[LDA] TiTaWMo (Cmm2): calculated energy band gap = 0.00 eV
[HSE] ordered In₀.₂₅Al₀.₇₅P₀.₅Sb₀.₅ (Cm), -1% (001) biaxial strain: cell length a = 13.61 Å, unit-cell edge length b = 4.148 Å, unit-cell edge length c = 7.306 Å, mass per unit volume = 4.089 g cm⁻³, mean nearest-neighbour distance = 2.459 Å, minimum distance from Al to its nearest neighbors = 2.362 Å
[GGA-PBEsol] ZrFe₄Au (F4̄3m) (remark: without LO-TO splitting): top zone-centre optical mode = 319 cm^-1
[MACE-MPA-0 (machine-learned potential)] Pb₂Sn₂HgS₅ (Cm), +0.75% (010) biaxial strain: cell volume per atom = 26.7 Å³ per atom
[mBEEF] RbGaC2O6 (R-3): enthalpy of formation = -1.84 eV/atom
[HSE] W₅Mo (Cmmm): calculated energy band gap = 0.00 eV
[PBEsol on HSE06 bands with spin–orbit coupling] CdZn2SeTe2 (P3m1): direction-averaged μe at 300 K = 660.8 cm²/Vs, basal-plane electron mobility at 300 K = 626.3 cm²/Vs, μe,∥c (300 K) = 730.0 cm²/Vs, μh (300 K, directional average) = 102.6 cm²/Vs, basal-plane hole mobility at 300 K = 148.0 cm²/Vs, 300 K hole mobility along the crystallographic c axis = 11.81 cm²/Vs
[HSE06+D3(BJ)] ordered AgBr₀.₅I₀.₅ (P4₂cm) (remark: doubtful: it relaxed to a cell whose proportions differ from the given one's by over 8%): calculated minimum direct band gap = 3.007 eV
[HSE] MgIn₂SnAs₄ (I4̄2m), under an applied pressure of 2 GPa: cell volume per atom = 27.1 Å³ per atom
[optB88-vdW] Hf₃SeS₅ (R3): electron band mass = 0.58 m_0
[HSE] ordered LaSn₀.₂₅Ge₀.₇₅ (Cm), -2% (010) biaxial strain: DOS within ~0.2 eV of EF = 0.649 states/eV per atom, strain energy = 10.97 meV atom⁻¹, mean biaxial stress (tension positive) = -3.117 GPa
[vdW-DF-cx] KAgF₂ (P6₃/mmc), +3% (112̄0) biaxial strain: calculated energy band gap = 1.70 eV
[HSE06+BSE] ScInAlN₃ (P3m1), -2.25% axial strain in the [11̄00] direction: refractive index n at 589 nm with electron-hole interaction = 2.829
[PET-OMat-S (machine-learned potential)] Hf₂VN₃ (Immm): enthalpy of formation = -1.54 eV/atom
[N12] Rb₂LiGaF₆ (Fm3̄m): cell volume per atom = 13.5 Å³ per atom; vs measured: Rb2LiGaF6 (R-3m): volume 14.17 Å³/atom (diffraction)
[GGA-PBEsol] kagome iron germanide, -3% (101̄0) biaxial strain: total magnetic moment per atom = 0.56 μB per atom; vs measured: FeGe (P213): net moment 0.5 μB/atom (on a bulk sample)
[HSE] AgPt2Ga (I4/mmm), on the lattice of MgPt2Ga: DOS within ~0.2 eV of EF = 0.204 states/eV per atom, Fermi-surface average of vF = 12.32 10⁵ m/s
[GGA-PBEsol] RuSbAs (Pmn2₁): lowest zone-centre optic mode frequency (negative when imaginary) = 95.00 cm^-1
[DD-RSH-CAM] ordered Mg₀.₂₅Cd₀.₂₅Zn₀.₅Se (I4̄2m): calculated energy band gap = 2.93 eV
[MACE-MPA-0 (machine-learned potential)] Ag₂CuSiTe₄ (I4̄2m): K0 = 40 GPa
[MACE-MPA-0 (machine-learned potential)] ordered PbHf₀.₅Ti₀.₅O₃ (R3) (remark: doubtful: it relaxed to a cell whose proportions differ from the given one's by over 8%): elastic stiffness coefficient c44 = 1.96 GPa, Poisson's ratio νH in the Hill approximation = 0.263, vL (polycrystal) = 2.550 km/s, aggregate shear-wave velocity VS = 1.445 km/s, Debye characteristic temperature from elastic data = 181.1 K
[MACE-MPA-0 (machine-learned potential)] V₂NbMo (P4/mmm): enthalpy of formation = -0.04 eV/atom
[r²SCAN] Mg₂BN₂Br (C2/c): lowest zone-centre optic mode frequency (negative when imaginary) = 66.59 cm^-1, ε∞ (isotropic average) = 3.491, mean long-wavelength refractive index = 1.869
[HSEsol] CdZrZn (P4/nmm): calculated energy band gap = 0.00 eV